HSE06+D3(BJ) predicts that BiSBr (P1̄) has an average volume per atom of 26 Å³/atom. When BiSBr (Pnma) is measured, the volume is 26.00 Å³/atom (diffraction).

r2SCAN predicts that Lu₂SbTe (C2/m) has an average volume per atom of 28 Å³/atom.